Simulation summary

Task: estimate the DFT (PBE) result for the (100) facet of AsFeLi [P4/nmm, tetragonal] (3.8 Å film).
Answer: vacuum work function 4.20 eV

Q: What does DFT (PBE) give for a thin film exposing the (110) face of SiTi (about 7 Å thick, with N for the outermost Si)?
A: The vacuum work function is 3.41 eV.

Task: estimate the DFT (PBEsol) result for the (11$\bar{2}$0) facet of HfN$_3$NbZr [P3m1, trigonal] (6.3 Å film).
Answer: vacuum work function 3.19 eV

Task: estimate the DFT (PBEsol) result for a thin film exposing the (001) face of Si$_2$Ti (about 7 Å thick).
Answer: vacuum work function 4.49 eV

Task: estimate the DFT (PBE) result for the (100) facet of Mo$_2$Ni$_2$W [C2/m, monoclinic] (7.9 Å film).
Answer: vacuum work function 4.30 eV

Q: What does r2SCAN meta-GGA give for a two-dimensional crystal of 4H-NbSe$_2$ (2 layers)?
A: The vacuum work function is 5.71 eV.
In experiments on NbSe2 (P63/mmc), the work function is 5.9 eV.

Q: What does rev-vdW-DF2 give for a sheet of HfSeTe [P3m1] (4 layers) (remark: doubtful)?
A: The vacuum work function is 4.85 eV.

Q: What does DFT (PBEsol) give for $\mathrm{V_{Ga}}^{×}$ (next to 1 Ga and 3 Se) in a sheet of Ga$_2$SSe (36-atom cell) (remark: doubtful)?
A: The vacuum work function is 5.62 eV.